DFT results

Formula & Symmetry & Case & Method & Result & experiment \\
\hline
trigonal Cu₂InGaO₄ & P3̄m1, no. 164 & - & SevenNet-0 (machine-learned potential) & bulk modulus 138 GPa & - \\
tetragonal ZnIn₂S₄ & I4₁/amd, no. 141 & - & WC & theoretical widest gap near the Fermi level 1.214 eV; theoretical gap between filled and empty levels 1.214 eV & ZnIn2S4 (phase not stated): band gap 2.96 eV (single crystal, 80 K, cathodoluminescence) \\
monoclinic TaZrS₄ & P2/m, no. 10 & sheet, 1L & PBE+D3(BJ) & formation energy -1.27 eV/atom & - \\
orthorhombic Mn₂Co & Fmmm, no. 69 & (001) face, d_slab = 6.0 Å & DFT-PBEsol & work function 5.09 eV & - \\
cubic Na₂CdPb & F4̄3m, no. 216 & - & DFT-PBE & lattice constant a 7.506 Å; density 5.742 g/cm³; mean distance to the nearest neighbour 3.250 Å; shortest distance between two atoms 3.250 Å & a = 7.39 Å (diffraction) \\
Sn2ZrPtS8 & - & sheet & DFT-PBEsol & electron affinity 5.41 eV & - \\
SnGe3Se2Te2 & Cm & (010) surface, 10.3 Å film & HSE06@PBE & electron affinity 3.92 eV & - \\
zinc-blende GaN & F4̄3m, no. 216 & - & optB88-vdW & bulk modulus 161 GPa & GaN (wurtzite, P63mc): bulk modulus 210 GPa (Brillouin scattering) \\